We ran PET-OMat-S (machine-learned potential) on BeZn3S2Se2 [Cmm2] (ε_biax = +1% in the (001) plane) and found that its average volume per atom is 20.4 A^3/atom.
When K2AuH5 [I4mm] is calculated with PBEsol, the average volume per atom is 16.7 A^3/atom.
We ran SG4 on Zr3B4 [Immm] and found that its average volume per atom is 11.8 A^3/atom.
We ran HSE06 on Co3PdMn4 [Im-3m] (remark: doubtful) and found that its average volume per atom is 14.5 A^3/atom.
We ran rVV10 on CoPtSe4 [P2/m] (uniaxial [010] strain of +1.5%) and found that its average volume per atom is 20.3 A^3/atom.
When Mg5S3Te2 [I-4m2] is calculated with r2SCAN, the average volume per atom is 26.6 A^3/atom.
When tetragonal barium molybdate (ε_biax = +0.75% in the (001) plane) is calculated with vdW-DF, the average volume per atom is 18.2 A^3/atom. Measurements on unstrained BaMoO4 (I41/a) find a volume of 16.67 Å³/atom (298 K, diffraction).
We ran PBEsol on ZrAuIn [F-43m] (ε_biax = -0.75% in the (111) plane) and found that its average volume per atom is 21.8 A^3/atom.